Formula, Space group, System, measured, Functional, Result
GaY2BN4, "Cm, No. 8", -, -, DFT-PBE, mass density 3.977 g/cm3; average nearest-neighbour interatomic distance 1.753 angstrom; cell parameter a 12.35 angstrom; length of lattice vector b 3.665 angstrom; unit cell dimension c 6.859 angstrom; lattice parameter β (conventional cell) 122.2 deg
Cu2SbCl, P3m1, -, -, PBE+D3(BJ), mass density 5.378 g/cm3; average nearest-neighbour interatomic distance 2.392 angstrom; cell parameter a 3.945 angstrom; unit cell dimension c 19.54 angstrom; average Cl-site bond length (first coordination sphere) 2.540 angstrom
AlB2P3, "P3m1, No. 156", -, -, rVV10, mass density 2.532 g/cm3; average nearest-neighbour interatomic distance 2.093 angstrom; cell parameter a 3.243 angstrom; unit cell dimension c 20.38 angstrom; average P-site bond length (first coordination sphere) 2.158 angstrom
C15 CaPt2, Fd-3m, -, a = 7.625 Å (MgCu2 type), DFT-r2SCAN, mass density 12.71 g/cm3; average nearest-neighbour interatomic distance 2.864 angstrom; cell parameter a 7.660 angstrom; mean distance between the platinum site and the 6 closest atoms 2.708 angstrom
potassium lanthanum titanium oxide (KLaTi2O6), "P4/mmm, No. 123", -, -, DFT (LDA), mass density 5.342 g/cm3; average nearest-neighbour interatomic distance 2.074 angstrom; cell parameter a 3.852 angstrom; unit cell dimension c 7.747 angstrom; mean distance between the potassium site and the 12 closest atoms 2.807 angstrom
InBNP, P3m1, -, -, rev-vdW-DF2, mass density 5.126 g/cm3; average nearest-neighbour interatomic distance 2.083 angstrom; cell parameter a 2.923 angstrom; unit cell dimension c 14.94 angstrom; average In-site bond length (first coordination sphere) 2.931 angstrom
cadmium silicide (CdSi4), "Fmmm, No. 69", -, -, DFT-PBEsol, mass density 4.026 g/cm3; average nearest-neighbour interatomic distance 2.434 angstrom; cell parameter a 4.827 angstrom; length of lattice vector b 5.939 angstrom; unit cell dimension c 12.94 angstrom; mean distance between the cadmium site and the 8 closest atoms 3.056 angstrom
ordered ZnS0.5Se0.25Te0.25, "P1, No. 1", P1 order with 58% unlike pairs, -, DFT-PBE, mass density 4.761 g/cm3; average nearest-neighbour interatomic distance 2.414 angstrom; cell parameter a 6.986 angstrom; length of lattice vector b 8.066 angstrom; unit cell dimension c 8.067 angstrom
Li6NI3, "I4/m, No. 87", -, -, DFT-PBE, mass density 3.342 g/cm3; average nearest-neighbour interatomic distance 2.235 angstrom; cell parameter a 6.734 angstrom; unit cell dimension c 9.565 angstrom; average I-site bond length (first coordination sphere) 2.978 angstrom
SnSiO4, Cc, -, -, DFT-PBE, mass density 2.911 g/cm3; average nearest-neighbour interatomic distance 1.742 angstrom; cell parameter a 11.14 angstrom; lattice parameter β (conventional cell) 117.8 deg; mean distance between the tin site and the 4 closest atoms 1.967 angstrom
cobalt silicide (CoSi), "P63/mmc, No. 194", -, "CoSi (cubic, P213): density 6.65 g/cm³", DFT-PBEsol, mass density 5.018 g/cm3; average nearest-neighbour interatomic distance 2.220 angstrom; cell parameter a 3.870 angstrom; unit cell dimension c 4.441 angstrom; shortest interatomic distance involving Co 2.220 angstrom
FeCoGeSi, "P21, No. 4", -, -, DFT-PBE, mass density 7.580 g/cm3; average nearest-neighbour interatomic distance 2.328 angstrom; cell parameter a 4.553 angstrom; length of lattice vector b 4.549 angstrom; unit cell dimension c 4.559 angstrom; lattice parameter β (conventional cell) 90.95 deg
SiO2, P6222, -, "density 2.533 g/cm³ (β-quartz), a = 5.01, c = 5.446 Å (β-quartz)", DFT-PBEsol, mass density 2.420 g/cm3; average nearest-neighbour interatomic distance 1.613 angstrom; cell parameter a 5.072 angstrom; unit cell dimension c 5.552 angstrom; shortest interatomic distance involving Si 1.613 angstrom
B2 LiAu, -, -, -, DFT-PBEsol, mass density 11.51 g/cm3; cell parameter a 3.087 angstrom
YTiSO6, "P312, No. 149", -, -, DFT-PBE, mass density 4.269 g/cm3; average nearest-neighbour interatomic distance 1.854 angstrom; cell parameter a 4.974 angstrom; unit cell dimension c 4.808 angstrom; mean distance between the yttrium site and the 6 closest atoms 2.310 angstrom
cubic BaZrO3, -, -, "density 6.232 g/cm³ (perovskite type, X-ray cell volume), a = 4.192 Å (cubic perovskite, powder, 300 K, X-ray diffraction)", DFT-PBE, mass density 6.062 g/cm3; average nearest-neighbour interatomic distance 2.291 angstrom; cell parameter a 4.231 angstrom; mean distance between the barium site and the 5 closest atoms 2.992 angstrom